CsI3 (Pnma): calculated and measured properties

### Band gap
| source | value | notes |
|---|---|---|
| measured | 1.79 eV | single crystal |
| PBEsol+D3(BJ) | 1.84 eV | calculated |
| PBE | 1.86 eV | calculated |
| MS2 | 2.25 eV | calculated |
| r²SCAN+rVV10 | 2.04 eV | calculated |
| PBE0@PBE | 3.36 eV | calculated |
| r2SCAN | 2.11 eV | calculated |
| G0W0 with spin-orbit coupling | 3.40 eV | calculated |
| PBEsol | 1.79 eV | calculated |
| optB88-vdW | 1.52 eV | calculated |
| HSE06@PBE | 2.70 eV | calculated |
| SCAN | 2.08 eV | calculated |
| PBE+D3(BJ) | 1.80 eV | calculated |
| HSE06 | 2.66 eV | calculated |
| LDA | 1.75 eV | calculated |

### Bulk modulus
| source | value | notes |
|---|---|---|
| measured | 5.6 GPa | high-pressure X-ray diffraction |
| r²SCAN+rVV10 | 11 GPa | calculated |

### Highest zone-center phonon (calculated without LO-TO splitting)
| source | value | notes |
|---|---|---|
| measured | 149 cm⁻¹ | far-IR spectroscopy |
| r²SCAN+rVV10 | 151 cm⁻¹ | calculated |

### Density
| source | value | notes |
|---|---|---|
| measured | 4.47 g/cm³ | - |
| PBE | 3.983 g/cm³ | calculated |
| r²SCAN+rVV10 | 4.59 g/cm³ | calculated |
| r2SCAN | 4.27 g/cm³ | calculated |
| PBEsol | 4.585 g/cm³ | calculated |

### Volume
| source | value | notes |
|---|---|---|
| measured | 47.45 Å³/atom | diffraction |
| optB88-vdW | 47.99 Å³/atom | calculated |
| PBEsol | 46.49 Å³/atom | calculated |
| PBE | 53.42 Å³/atom | calculated |
| r2SCAN | 49.99 Å³/atom | calculated |
| PET-OMat-S (machine-learned potential) | 53.82 Å³/atom | calculated |
| r²SCAN+rVV10 | 46.44 Å³/atom | calculated |
| PET-OMAD-S+D3(BJ) (machine-learned potential) | 41.3 Å³/atom | calculated |
| MACE-MPA-0 (machine-learned potential) | 53.74 Å³/atom | calculated |
| PET-OMAD-S (machine-learned potential) | 46.21 Å³/atom | calculated |

### Formation energy
| source | value | notes |
|---|---|---|
| measured | -361.9 kJ/mol, or -0.9377 eV/atom | formation enthalpy, 298.15 K, National Bureau of Standards evaluation of measurements |
| r²SCAN+rVV10 | -0.955 eV/atom | calculated |
| PBEsol | -1.083 eV/atom | calculated |
| r2SCAN | -1.137 eV/atom | calculated |
| optB88-vdW | -1.292 eV/atom | calculated |
| PBE | -1.002 eV/atom | calculated |
| MACE-MPA-0 (machine-learned potential) | -1.031 eV/atom | calculated |
| PET-OMAD-S (machine-learned potential) | -1.012 eV/atom | calculated |
| PET-OMAD-S+D3(BJ) (machine-learned potential) | -1.249 eV/atom | calculated |